Compound  Space group  System  Method  Remark  Volume [Å³/atom]  measured
ordered Sn0.5Si0.5O2  Cmmm  -  PBEsol+U  -  10  -
Mg2AsI  P3m1  -  PET-OMat-S (machine-learned potential)  -  27  -
BaVFeO4  Cm  -  PBE+U  -  16  -
ordered Si0.5Ge0.5  P-6m2  -  revPBE  -  22  -
Cd4SSeTe2  Pm  0.5 GPa  Stillinger-Weber (force field)  -  30  -
CuAsBr4  C2/m  at 1 GPa  PBE+D3(BJ)  -  25  -
NbReSn2S8  Pmm2  -  PBE+D3(BJ)  -  20  -
InGa5N6  Cm  +0.5% biaxial strain in the (001) plane  SevenNet-0 (machine-learned potential)  -  12  -
magnesium monosulfide (MgS)  P6_3mc  -  PET-OMAD-S (machine-learned potential)  -  23  MgS (Fm-3m): volume = 17.61 Å³/atom (diffraction)
BaSrZr2O6  P4/mmm  biaxially strained by +2% in the (001) plane  r²SCAN  -  15  -
ZnTe  P63mc  -  Stillinger-Weber (force field)  -  28  ZnTe (F-43m): volume = 28.22 Å³/atom (diffraction)
MgZn5O6  R3  -  SevenNet-l3i5+D3(BJ) (machine-learned potential)  -  12  -
Cu6In3Al2GaO12  P-31m  -  GGA-PBE  -  12  -
ordered Ge0.25Si0.75O2  C2  under uniaxial strain of +2.4% in the [010] direction  SevenNet-l3i5+D3(BJ) (machine-learned potential)  -  14  -
W4S3Se5  P3m1  -  PBE+D3(BJ)  -  19  -
NbMo3C2N2  Pm  biaxially strained by -1.6% in the (010) plane  BLYP  -  11  -
BaSrHf2O6  P4/mmm  P4/mmm ordering, 67% unlike pairs  PET-MAD-S 1.6 (machine-learned potential)  -  14  -
ordered Hf0.25Zr0.75O2  I-42m  biaxially strained by -1.6% in the (110) plane  PET-OMAD-S (machine-learned potential)  -  11  -
PbRu3O8  Cmmm  biaxially strained by -0.5% in the (001) plane  GGA-PBE  -  12  -
ordered ZnS0.5Te0.5  P3m1  -  PET-OMAD-S (machine-learned potential)  -  23  -
Pb2LaNbO6  C2/m  biaxially strained by -0.5% in the (010) plane  GGA-PBE  -  16  -
La2Ag4ZnAl  R-3m  -  LDA  -  21  -
ordered Hf0.75Zr0.25O2  Pmmm  -  PET-OMAD-S (machine-learned potential)  -  11  -
Ir2Ni6GeSi7  Pm  biaxially strained by +0.5% in the (001) plane  r²SCAN  -  13  -
Mg2ZnO3  C2/m  biaxially strained by -1% in the (001) plane  SevenNet-0 (machine-learned potential)  -  10  -
CoNiAl  Cm  biaxially strained by +2% in the (001) plane  PET-OMat-S (machine-learned potential)  -  12  -
ordered CdSe0.25Te0.75  Cm  -  r²SCAN  -  34  -
Pd2SiGe  P21  -2% uniaxial strain along [010]  GGA-PBEsol  doubtful: it relaxed to a cell whose proportions differ from the given one's by over 8%  15  -
ordered CdS0.25Te0.75  Pm  -  GGA-PBE  -  32  -
Hf3Zr3AlGe  R-3  -  GGA-PBEsol  -  20  -
HfSiZr2O8  I-42m  -  GGA-PBE  -  11  -
delta-tungsten mononitride  -  -  GGA-PBE  -  10  volume = 10.23 Å³/atom (diffraction)